First-principles data

With GGA-PBEsol, we obtain for HfTiCN (P3m1) an E_f of -0.84 eV/atom.
With GGA-PBEsol, we obtain for rutile germanium oxide (P42/mnm, tetragonal) (+0.5% biaxial strain in the (001) plane) a strain component in the direction normal to (001) of -0.304 %.
Calculations on orthorhombic zirconium hafnium carbide (ZrHf2C3) (Immm, orthorhombic) with GGA-PBEsol yield a Debye characteristic temperature from elastic data of 585.7 K.
With PET-MAD-S 1.6 (machine-learned potential), we obtain for tetragonal tin silicide (SnSi5) (I-4m2, tetragonal) a lowest zone-centre optic mode frequency (negative when imaginary) of 96.23 cm-1.
With GGA-PBEsol, we obtain for CsCl-type caesium bromide (Pm-3m, cubic) a Voigt–Reuss–Hill shear modulus of 9.51 GPa, an E_VRH of 23.79 GPa, a stiffness matrix element C11 of 31.24 GPa, a stiffness matrix element C12 of 8.19 GPa and a stiffness matrix element C44 of 8.36 GPa. In the lab, CsBr (Pm-3m) shows a shear modulus of 8.8 GPa (cubic, 293 K, polycrystal average from single-crystal data), a Young's modulus of 23 GPa (cubic, 293 K, polycrystal average from single-crystal data), a C11 of 29.69 GPa (single crystal, 300 K, isothermal, converted from adiabatic, ultrasonic), a C12 of 8.4 GPa (single crystal, 293 K, ultrasonic) and a C44 of 7.5 GPa (single crystal, 293 K, ultrasonic).
With DFT-LDA, we obtain for zinc-blende ZnS (-3% uniaxial strain along [001]) a V/N of 18.3 Å³ per atom. Experimentally, unstrained ZnS (F-43m) has a volume of 20.51 Å³/atom (diffraction).
With GGA-PBEsol, we obtain for MgCu2-type HfMo2 a D_calc of 11.70 g/cc, an average nearest-neighbor distance of 2.802 Å, a unit cell dimension a of 7.493 Å and a mean bond length between the Mo site and its 6 nearest neighbours of 2.649 Å. Experimentally, it has a = 7.577 Å (diffraction). Experimentally, HfMo2 (phase not stated) has a density of 11.5 g/cm³ (approximate).
With PBE+D3(BJ), we obtain for rhombohedral barium carbonate (BaCO3) (R3m, rhombohedral) a V/N of 15.2 Å³ per atom. As measured, BaCO3 (Pnma) has a volume of 15.23 Å³/atom (diffraction).
Calculations on AlScIn2N4 (R-3m) with r²SCAN yield a harmonic average of the effective mass of holes over crystal directions of 0.593 m0.
Calculations on Ca3NSb (Pm-3m) (-3% biaxial strain in the (111) plane, other dimensions held) with r²SCAN yield an effective mass of electrons of 0.18 m0.
Calculations on zinc-blende AlAs (F-43m) with GGA-PBEsol yield a bulk elastic modulus of 72 GPa. Experiment gives it a bulk modulus of 78 GPa (cubic).
Calculations on aluminium (Al) (-1% biaxial strain in the (110) plane) with RPBE yield a density of states within about 0.2 eV of the Fermi energy of 0.408 states/eV per atom, an average Fermi velocity of 14.42 10⁵ m/s, a free-carrier plasma energy averaged over all directions of 12.48 eV and a ⟨ρλ⟩ (orientational average) of 5.031 10⁻¹⁶ Ω m². Experimentally, unstrained Al (Fm-3m) has a plasma energy of 15.2 eV (from fit of measured dielectric function to free-electron model, optical) and a product of resistivity and mean free path of 7.6 10⁻¹⁶ Ω m² (single crystal, by Fuchs' model, residual resistivity against thickness).
With GGA-PBEsol, we obtain for rock-salt strontium monoselenide a Voigt–Reuss–Hill shear modulus of 29.45 GPa, an E_VRH of 72.96 GPa, a stiffness matrix element C11 of 108.6 GPa, a stiffness matrix element C12 of 15.49 GPa and a stiffness matrix element C44 of 21.49 GPa.
With rSCAN, we obtain for antifluorite diberyllium carbide (-0.8% uniaxial strain along [111]) a V/N of 6.6 Å³ per atom. In the lab, unstrained Be2C (Fm-3m) shows a volume of 6.77 Å³/atom (diffraction).
Calculations on tetragonal ordered Sc0.25Ga0.25Al0.5N (P-42m, tetragonal) with PW91 (remark: without LO-TO splitting) yield a highest-frequency Γ mode without LO–TO splitting of 691 cm-1.
With GFN1-xTB (tight binding), we obtain for hexagonal carborundum (SiC) (P63/mmc, hexagonal) a calculated VBM–CBM gap of 1.67 eV. In the lab, SiC (α (hexagonal), P63mc) shows a band gap of 3.0 eV.
With GFN1-xTB (tight binding), we obtain for zinc-blende SiGe (F-43m) (at 1 GPa) a V/N of 22.9 Å³ per atom.
With PBE0, we obtain for tetragonal Al4AsBi3 (P-4m2, tetragonal) (on the lattice of Al4AsSb3) a calculated VBM–CBM gap of 1.54 eV.
With r²SCAN, we obtain for hcp yttrium (P63/mmc, hexagonal) (remark: doubtful) an average Fermi velocity of 2.826 10⁵ m/s.
Calculations on C (Fd-3m) (+0.8% uniaxial strain along [001]) with GLLB-SC yield an effective mass of electrons of 0.38 m0. When unstrained C (diamond, Fd-3m) is measured, the electron mass is 0.386 m_e (single crystal, conductivity, time-resolved cyclotron resonance).
Calculations on tetragonal ZrTaCN (P4/mmm, tetragonal) with GGA-PBEsol yield a calculated VBM–CBM gap of 0.00 eV.
Calculations on brucite (MgH2O2) (at 6 GPa) with PBEsol+D3(BJ) yield a V/N of 7.1 Å³ per atom. As measured, MgH2O2 (P-3m1) at ambient pressure has a volume of 8.20 Å³/atom (diffraction).
Calculations on CsCl-type rhodium aluminide with DFT-LDA yield a stiffness matrix element C44 of 123.7 GPa, a Poisson's ratio (Voigt–Reuss–Hill average) of 0.301, a v_L (polycrystal) of 6.603 km/s, a transverse elastic wave velocity in the polycrystal of 3.520 km/s and a Debye characteristic temperature from elastic data of 499.1 K.
With PET-OMat-S (machine-learned potential), we obtain for α-elemental tin (Fd-3m, cubic) (at 0.5 GPa) a V/N of 36.3 Å³ per atom. Experiment gives Sn (Fd-3m) at ambient pressure a volume of 34.19 Å³/atom (diffraction).
With r²SCAN, we obtain for SrMg2Si2 (P-3m1) an E_f of -0.10 eV/atom.
With PET-OMAD-S (machine-learned potential), we obtain for hexagonal tripotassium arsenide (K3As) (P63/mmc, hexagonal) (remark: without LO-TO splitting) a highest-frequency Γ mode without LO–TO splitting of 137 cm-1.
With PET-OMat-S (machine-learned potential), we obtain for rock-salt HfN (Fm-3m) (-0.8% uniaxial strain along [110]) a V/N of 11.6 Å³ per atom. When unstrained HfN (Fm-3m) is measured, the volume is 11.53 Å³/atom (diffraction).
With SevenNet-0 (machine-learned potential), we obtain for B2 RuAl (Pm-3m) (+2.4% biaxial strain in the (001) plane) a V/N of 13.9 Å³ per atom. When unstrained RuAl (Pm-3m) is measured, the volume is 13.39 Å³/atom (diffraction).
With GGA-PBEsol, we obtain for hexagonal LiAuSn intermetallic (P63/mmc, hexagonal) a stiffness matrix element C33 of 91.25 GPa, a stiffness matrix element C44 of 9.07 GPa, a Poisson's ratio (Voigt–Reuss–Hill average) of 0.389, a v_L (polycrystal) of 3.150 km/s, a transverse elastic wave velocity in the polycrystal of 1.343 km/s and a Debye characteristic temperature from elastic data of 169.6 K.
Calculations on hcp Zn (P63/mmc) with revPBE yield a density of states within about 0.4 eV of the Fermi energy of 0.188 states/eV per atom.
With PET-OMat-S (machine-learned potential), we obtain for B32 LiZn a V/N of 14.6 Å³ per atom. As measured, it has a volume of 15.14 Å³/atom (diffraction).
Calculations on half-Heusler MgCuBi (F-43m, cubic) with GGA-PBEsol yield a bulk elastic modulus of 65 GPa.